PBE+D3(BJ) run on WNbS4 in P-6m2 finished: lattice constant a = 3.224 Å, lattice constant c = 11.98 Å
DFT (LDA) run on AlGa2N3 in P3m1 finished: lattice constant a = 3.130 Å, lattice constant c = 15.24 Å
DFT-PBE run on InGa2N3 in P-3m1 finished: lattice constant a = 3.125 Å, lattice constant c = 7.691 Å
DFT-PBEsol run on CuPt-ordered InGaSb2 in R3m finished: lattice constant a = 4.467 Å, lattice constant c = 21.93 Å, density = 5.628 g/cm³, mean distance to the nearest neighbour = 2.693 Å, shortest distance between two atoms = 2.646 Å
DFT-PBE run on TaVO5 in P21/m finished: lattice constant a = 3.971 Å, lattice constant b = 3.733 Å, lattice constant c = 12.45 Å, density = 5.612 g/cm³, mean distance to the nearest neighbour = 1.791 Å, β of the conventional cell = 90.16 °
DFT-r2SCAN run on L12 YAl3 in Pm-3m, Ca substituting for Y, 25% Ca finished: lattice constant a = 4.250 Å, mean distance from the doped site to its 12 nearest neighbours = 3.011 Å, change in volume per atom = 0.585 %
DFT-PBEsol run on PdAuSn8, (010) film, about 12 Å thick (on the ordered crystal's own axes) finished: lattice constant a = 6.433 Å, lattice constant b = 6.501 Å, mean distance to the nearest neighbour = 2.770 Å, height between the outermost atoms = 8.577 Å
PBE+D3(BJ) run on WNbSe4 in P-6m2, As_Se (next to 3 Nb), on 1 of 16 sublattice sites finished: lattice constant a = 3.341 Å, lattice constant c = 12.64 Å, mean distance from the doped site to its 3 nearest neighbours = 2.591 Å, change in volume per atom = -0.601 %
DFT-PBEsol run on ZrS2 in P21/c finished: lattice constant a = 6.042 Å, lattice constant b = 6.341 Å, lattice constant c = 6.300 Å, density = 4.332 g/cm³, mean distance to the nearest neighbour = 2.519 Å, β of the conventional cell = 99.30 °; vs observed: ZrS2 (hexagonal, P-3m1): density 3.87 g/cm³
DFT-PBE run on Sn2SiGe3 in Cm finished: lattice constant a = 14.02 Å, lattice constant b = 4.251 Å, lattice constant c = 6.020 Å, density = 4.945 g/cm³, mean distance to the nearest neighbour = 2.515 Å, β of the conventional cell = 115.2 °
PBE+D3(BJ) run on MoWS3Se in P3m1 finished: lattice constant a = 3.183 Å, lattice constant c = 12.25 Å
DFT-r2SCAN run on Zn3S2Se in P3m1, Cd_Zn (site 6 of 6), on 1 of 18 sublattice sites finished: lattice constant a = 3.887 Å, lattice constant c = 19.17 Å, mean distance from the doped site to its 4 nearest neighbours = 2.563 Å, change in volume per atom = 1.525 %
DFT-PBE run on Rh3Hf in Pm-3m, Zr_Hf, on 1 of 8 sublattice sites finished: lattice constant a = 3.942 Å, mean distance from the doped site to its 12 nearest neighbours = 2.797 Å, change in volume per atom = 0.150 %
DFT-r2SCAN run on rock-salt YN, Hf_Y, on 1 of 16 sublattice sites finished: lattice constant a = 4.866 Å, mean distance from the doped site to its 6 nearest neighbours = 2.304 Å, change in volume per atom = -1.861 %
DFT-r2SCAN run on C15 Zn2Hf in Fd-3m finished: lattice constant a = 7.283 Å; vs observed: a = 7.32 Å (experimental value quoted from Drašner and Blažina)
DFT (LDA) run on Al3Ga3PSb5 in P3m1 finished: lattice constant a = 4.228 Å, lattice constant c = 20.75 Å
DFT-r2SCAN run on PbGe in F-43m, Bi_Pb, 6.25% Bi-doped finished: lattice constant a = 6.359 Å, mean distance from the doped site to its 4 nearest neighbours = 2.796 Å, change in volume per atom = 0.679 %
DFT-r2SCAN run on KIF4 in Fmmm, Se_I, on 1 of 4 sublattice sites finished: lattice constant a = 8.769 Å, lattice constant b = 8.894 Å, lattice constant c = 11.34 Å, mean distance from the doped site to its 4 nearest neighbours = 1.916 Å, change in volume per atom = -2.053 %
DFT-PBEsol run on Si7Ge5N16 in P1, Sb substituting for Ge (site 1 of 5), 1 in 5 finished: lattice constant a = 5.808 Å, lattice constant b = 7.969 Å, lattice constant c = 8.131 Å, mean distance from the doped site to its 4 nearest neighbours = 2.064 Å, change in volume per atom = 3.056 %
DFT-PBEsol run on 1T-TiLiS2 in P-3m1 finished: lattice constant a = 3.388 Å, lattice constant c = 6.181 Å, density = 3.215 g/cm³, mean distance to the nearest neighbour = 2.469 Å, shortest distance between two atoms = 2.445 Å; vs observed: a = 3.455, c = 6.195 Å
DFT-PBE run on Ge5HfN8 in Pm, O_N (site 1 of 8), on 1 of 16 sublattice sites finished: lattice constant a = 8.133 Å, lattice constant b = 3.187 Å, lattice constant c = 8.279 Å, mean distance from the doped site to its 3 nearest neighbours = 1.962 Å, change in volume per atom = 1.499 %
DFT-PBE run on PbS in I4/mmm, under -0.5% of biaxial strain in the (001) plane finished: lattice constant a = 4.228 Å, lattice constant c = 6.016 Å
DFT-PBEsol run on Ni2B in I4/mcm, O_B, on 1 of 8 sublattice sites finished: lattice constant a = 4.923 Å, lattice constant c = 4.270 Å, mean distance from the doped site to its 10 nearest neighbours = 2.199 Å, change in volume per atom = 1.580 %
DFT-PBE run on Si4GeC3 in P-43m, N_Ge, on 1 of 4 sublattice sites finished: lattice constant a = 4.593 Å, mean distance from the doped site to its 4 nearest neighbours = 1.940 Å, change in volume per atom = -5.806 %